Task: estimate the HISS result for a neutral Ga vacancy (site 1 of 2) in MnGa2S3Te (P1) (35-atom cell).
Answer: theoretical largest energy gap near the Fermi level 1.357 eV, theoretical occupied-unoccupied gap 0.524 eV, net μ_spin per cell 24 Bohr magnetons and largest local magnetic moment (spin contribution) 4.526 Bohr magnetons

Q: What does DFT-HSE06 give for F_Cl (6-fold site) in rubidium chloride RbCl₂ (I4/mmm) (1/20 substitution)?
A: The theoretical largest energy gap near the Fermi level is 3.589 eV and the theoretical occupied-unoccupied gap is 3.589 eV.

Q: What does N12-SX give for P_N (site 3 of 3) in wurtzite-derived Zn₃WN₄ (with 12.5% phosphorus)?
A: The theoretical largest energy gap near the Fermi level is 2.811 eV and the theoretical occupied-unoccupied gap is 2.811 eV.
As measured, undoped Zn3WN4 (Pmn21) has a band gap of 4.0 eV (powder, diffuse reflectance).

Task: estimate the CAM-B3LYP result for neutral Vac_O (next to 5 Mg and 1 Zn) in magnesium zinc oxide MgZnO₂ (P2/m) (supercell of 32 atoms).
Answer: theoretical largest energy gap near the Fermi level 5.255 eV and theoretical occupied-unoccupied gap 5.255 eV
Experiment gives Mg0.5Zn0.5O (alloy) a band gap of 4.5 eV (film).

Task: estimate the DFT-HSE06 result for a neutral Sn interstitial in KNaSn2Cl6 (R3) (30-atom cell).
Answer: theoretical largest energy gap near the Fermi level 2.102 eV and theoretical occupied-unoccupied gap 2.102 eV

Task: estimate the DFT-HSE06 result for Ir_Si in dimagnesium silicate (Fd-3m) (1/4 substitution) (remark: doubtful).
Answer: theoretical largest energy gap near the Fermi level 1.879 eV
As measured, undoped Mg2SiO4 (forsterite, olivine, Pnma) has a band gap of 8.8 eV (approximate).

Q: What does HISS give for Ni_Ga in Ga₂SiO₅ (Cmcm) (with 12.5% nickel)?
A: The theoretical largest energy gap near the Fermi level is 3.477 eV, the theoretical occupied-unoccupied gap is 3.477 eV, the net μ_spin per cell is 1 Bohr magnetons and the largest local magnetic moment (spin contribution) is 0.902 Bohr magnetons.

Q: What does DFT-PBEsol give for a neutral Cd-on-Te antisite (site 3 of 6) in MgCd2Zn3Te6 (Pmm2) (24-atom cell)?
A: The theoretical largest energy gap near the Fermi level is 0.677 eV and the theoretical occupied-unoccupied gap is 0.000 eV.

Task: estimate the vdW-DF2 result for P_O in strontium zincate (P3₁21) (1/18 substitution).
Answer: theoretical largest energy gap near the Fermi level 1.181 eV and theoretical occupied-unoccupied gap 0.545 eV
As measured, SrZnO2 (Pnma) has a band gap of 3.95 eV (nanostructure, optical absorption edge).

Task: estimate the GW (G₀W₀@PBE) result for Na2BaSiSe4 (I-42m).
Answer: theoretical largest energy gap near the Fermi level 3.513 eV and theoretical occupied-unoccupied gap 3.513 eV

Q: What does optB88-vdW give for Ag2H2OFI (P21)?
A: The theoretical largest energy gap near the Fermi level is 1.114 eV and the theoretical occupied-unoccupied gap is 1.114 eV.

Q: What does DFT (LDA) give for Ba_Rb (next to 3 Cu, 4 K, 4 Rb and 3 Sb) in rubidium potassium copper antimonide Rb₃K₂CuSb₂ (R-3m) (1/12 substitution)?
A: The theoretical largest energy gap near the Fermi level is 0.599 eV and the theoretical occupied-unoccupied gap is 0.000 eV.